Computed values

With PBEsol, we obtain for NbNi3 (space group P63/mmc) a computed energy band gap of 0.00 eV.
With HSE06, we obtain for Li11Si6As5Te22 (space group C2, No. 5) a computed energy band gap of 1.08 eV.
Calculations on Li6CaMg2Cu (space group R-3m) with r2SCAN yield a computed energy band gap of 0.00 eV.
Calculations on NaCuIn2O4 (space group P-3m1, No. 164) with HSE06 yield a computed energy band gap of 1.61 eV.
With r2SCAN, we obtain for Na3Pt2H9 (space group P-3m1, No. 164) a computed energy band gap of 0.00 eV.
Calculations on ThZrBr8 (space group C2) with HSE06 yield a computed energy band gap of 3.68 eV.
Calculations on rhodium vanadate (RhVO4) (space group I41md, No. 109) with HSE06 yield a computed energy band gap of 1.34 eV.
Calculations on antimony triiodide (SbI3) (space group P63/mmc, No. 194) with r2SCAN+D4 yield a computed energy band gap of 1.89 eV. In experiments on SbI3 (R-3), the band gap is 2.1 eV (single crystal, 295 K, optical absorption).
With r2SCAN+D4, we obtain for AlO(CNO) (space group Pmmn) a computed energy band gap of 3.13 eV.
Calculations on ErIrSn (space group P-62m, No. 189) with r2SCAN (remark: 4f levels left out) yield a computed energy band gap of 0.00 eV.
Calculations on K2AgNbO4 (space group Amm2, No. 38) with DD-r2SCANH with spin-orbit coupling yield a computed energy band gap of 3.87 eV.
Calculations on YBiO2Cl2 (space group P21/m, No. 11) with HSE06 yield a computed energy band gap of 5.06 eV.
With r2SCAN+rVV10, we obtain for BaCdAsI (space group P-3m1, No. 164) a computed energy band gap of 0.87 eV.
With HSE06, we obtain for LiGeBr3 (space group Pna21) a computed energy band gap of 3.65 eV.
Calculations on KCuZrS3 (space group Cmcm, No. 63) with r2SCAN yield a computed energy band gap of 0.85 eV. When it is measured, the optical gap is 1.4 eV (at an unstated temperature, by diffuse reflectance, on a powder).
With HSE06, we obtain for K2SrZnBi2 (space group R-3m, No. 166) a computed energy band gap of 0.74 eV.
With r2SCANh, we obtain for LaGaH6 (space group R-3, No. 148) a computed energy band gap of 2.52 eV.
Calculations on tin monoselenide (SnSe) (space group Cmc21, No. 36) with HSE06 yield a computed energy band gap of 0.95 eV. Experimentally, SnSe (phase not stated) has a band gap of 0.9 eV (indirect, bulk).
Calculations on YBi2O3Cl3 (space group P21/m, No. 11) with HSE06 yield a computed energy band gap of 4.40 eV.
With PBEsol, we obtain for Pd2PtH2 (space group C2221, No. 20) a computed energy band gap of 0.00 eV.
Calculations on rubidium aluminum molybdate (RbAlMo2O8) (space group P-3m1, No. 164) with HSE06 yield a computed energy band gap of 5.60 eV.
Calculations on K2BaNb2O7 (space group I4/mmm, No. 139) with HSE06 yield a computed energy band gap of 2.86 eV.
With r2SCAN+rVV10, we obtain for ZrRhGa (space group P-62m) a computed energy band gap of 0.00 eV.
With G0W0 with spin-orbit coupling, we obtain for Sr4As2BrCl (space group P2/m) a computed energy band gap of 2.45 eV.